Computed values

CuAgBa2 (11-20) surface [R3m, No. 160], 4.6 Å film
functional: r2SCAN+SOC
WF: 2.59 eV

ZrNi [I4/mmm, No. 139]
functional: SevenNet-l3i5 (machine-learned potential)
heat of formation: -0.37 eV atom⁻¹
experiment: ZrNi (Cmcm): formation enthalpy -101 kJ/mol (give or take 0.016, by direct synthesis calorimetry)

BiTiHf [Pnma, No. 62]
functional: DFT-PBEsol
electronic density of states near the Fermi level (within about 0.4 eV): 0.813 states/eV per atom

Na2LiCoH6 [P-3m1], (11-20) surface, 5.0 Å film
functional: DFT (LDA)
remark: doubtful: it includes the strain energy of another functional's geometry
surface energy per unit area: 0.46 J/m2

NiTiSrAs2 [I-4m2, No. 119]
functional: DFT-r2SCAN
mass per unit volume: 5.625 g/cm3
average nearest-neighbor distance ⟨d_NN⟩: 2.632 angstrom
average distance from Ti to its 8 nearest neighbors: 2.633 angstrom

L21 AlPd2Ti (110) surface, 15.3 Å film
functional: r2SCAN+SOC
calculated E_gap: 0.00 eV

GaAu2Sr5 [Fmmm, No. 69], neutral missing Ga atom (VGa), 32-atom cell, from the pure elements
functional: DFT-r2SCAN
defect formation energy: 1.37 eV

Hf3RhCu2 [P4/mmm]
functional: mBEEF
calculated E_gap: 0.00 eV

Mn2Ge [I4/mmm, No. 139], substitutional Fe on the Mn site (FeMn) (12-fold site), 5% Fe
functional: DFT (LDA)
electronic density of states near the Fermi level (within about 0.4 eV): 1.061 states/eV per atom
spin polarization around the Fermi energy: 10.56 %
total spin moment m_s of the cell: 36.94 μB
max. atomic spin moment m_s: 2.241 μB

Zr2Ir2Al3Ga [Cm]
functional: DFT-PBEsol
heat of formation: -0.77 eV atom⁻¹

NiIr3 (110) surface [Pmmm, No. 47], 8.7 Å film
functional: DFT-PBEsol
surface energy per unit area: 2.55 J/m2

HgCd2S2Se [I-4m2, No. 119], neutral Se-on-S antisite defect (SeS), 30-atom cell
functional: DFT-r2SCAN
avg. 1NN radial relaxation around the defect (+ outward, − inward): 0.087 angstrom
max. displacement of host atoms: 0.100 angstrom

PtFeSc2 [Fm-3m, No. 225]
functional: vdW-DF2
electronic density of states near the Fermi level (within about 0.4 eV): 0.599 states/eV per atom

Pd2Te3 [R-3]
functional: MACE-MPA-0 (machine-learned potential)
volume per atom: 24.9 A^3/atom

Sc2GaAl2N5 [Imm2], neutral Ga interstitial, 50-atom cell, from the pure elements
functional: r2SCAN+D3(BJ)
defect formation energy: 6.61 eV

CuMg2As2O8 [P-1, No. 2], neutral missing O atom (VO) (site 1 of 4), 26-atom cell
functional: DD-r2SCANH
remark: doubtful
calculated largest energy gap near the Fermi level: 4.909 eV

Au6Ag2Rh [Immm, No. 71]
functional: DFT-PBEsol
volume per atom: 16.7 A^3/atom

Nb (niobium) [Fd-3m, No. 227], (111) surface, 11.0 Å film
functional: DFT-r2SCAN
WF: 4.20 eV
experiment: Nb (bcc, Im-3m): work function 4.36 eV (single crystal, (111) face)

AlAuTi, thin (11-20)-oriented layer, about 11 Å thick, with Sn for the outermost Al
functional: DFT-PBEsol
WF: 4.52 eV

V2ScLuO8 [I-4, No. 82]
functional: LAK
calculated E_gap: 3.10 eV

Ga2PdPtTi2 [P-6m2, No. 187], substitutional Al on the Ga site (AlGa) (next to 3 Pd, 2 Pt and 6 Ti), 1 in 12
functional: DFT-r2SCAN
remark: doubtful: the k-mesh, or the interpolation on it, may be too coarse
cell length a: 4.400 angstrom
lattice parameter c: 5.415 angstrom

VMoO5 (vanadyl molybdate) [Cm, No. 8], (010) surface, 7.4 Å film
functional: DFT-r2SCAN
calculated E_gap: 0.24 eV
experiment: bulk VMoO5 (P4/n): band gap 1.6 eV (photoacoustic spectroscopy)

ordered Ba0.25Sr0.5Ca0.25O [P4/mmm, No. 123]
functional: SCAN+rVV10
m_e*: 0.53 mₑ

SnPb3Te4 [R-3m, No. 166], substitutional I on the Te site (ITe) (next to 3 Pb and 3 Sn), 1 in 16
functional: DFT-PBEsol
energy of substitution: 0.08 eV